Computed values

At the AM05 level, MnP-type NiSi (Pnma) shows a bulk modulus B of 187 GPa. In the lab, it shows a bulk modulus of 165 GPa (powder, 300 K, synchrotron X-ray diffraction in a diamond anvil cell).
According to vdW-DF2, rock-salt TiC has a bulk modulus B of 223 GPa. In the lab, TiC (Fm-3m) shows a bulk modulus of 241 GPa (single crystal, 298 K).
At the revTPSS level, ceria (CeO$_{2}$) (#225) shows a bulk modulus B of 185 GPa. In experiments on it, the bulk modulus is 220 GPa (fluorite).
According to RPA, cubic CaF$_{2}$ (structure relaxed at the r²SCAN level) has a bulk modulus B of 89 GPa. As measured, it has a bulk modulus of 84.5 GPa (fluorite, 298 K, adiabatic, from single-crystal elastic constants, pulse ultrasonic).
At the LAK level, Nb$_{4}$AlC$_{3}$ MAX phase shows a bulk modulus B of 219 GPa.
According to PBE0, rutile MnF$_{2}$ (#136) has a bulk modulus B of 91 GPa. When MnF2 (P42/mnm) is measured, the bulk modulus is 88.3 GPa (rutile, single crystal, 293 K, from measured elastic constants, ultrasonic light diffraction).
At the r2SCAN meta-GGA level, InSb shows a bulk modulus B of 44 GPa. In experiments on it, the bulk modulus is 46.9 GPa.
At the DFT (PBE) level, YCrO4 (I41/amd) shows a bulk modulus B of 124 GPa. In experiments on it, the bulk modulus is 136 GPa (zircon, powder, 300 K, high-pressure XRD).
According to r2SCAN+D4, under hydrostatic pressure, geikielite (MgTiO3) (R-3) has a bulk modulus B of 179 GPa. As measured, it has a bulk modulus of 161 GPa (single crystal, high-pressure single-crystal X-ray diffraction).
At the DFT (PBE) level, B2 CsCl shows a bulk modulus B of 14 GPa. Measurements on it find a bulk modulus of 18 GPa (static compression).
At the PBE0 level, wolframite-type MgWO$_{4}$ (#13) shows a bulk modulus B of 146 GPa. As measured, it has a bulk modulus of 144 GPa (single crystal, high-pressure single-crystal diffraction of Macavei and Schulz).
According to r2SCAN+rVV10, hexagonal Ti$_{3}$AlC$_{2}$ (#194) has a bulk modulus B of 171 GPa. Experimentally, Ti3AlC2 (P63/mmc) has a bulk modulus of 165 GPa (295 K).
According to SCAN, wurtzite CuH has a bulk modulus B of 121 GPa. Experimentally, it has a bulk modulus of 72.5 GPa (298 K, DAC XRD compression).
At the HSE06+D3 level, AuIn2 (Fm-3m) shows a bulk modulus B of 84 GPa.
According to r2SCAN meta-GGA, bismuthinite (Bi$_{2}$S$_{3}$) has a bulk modulus B of 28 GPa. When it is measured, the bulk modulus is 36.6 GPa.
At the DFT-LDA level, YAG (Y$_{3}$Al$_{5}$O$_{12}$) (#230) shows a bulk modulus B of 194 GPa. Experiment gives it a bulk modulus of 178.2 GPa (ceramic).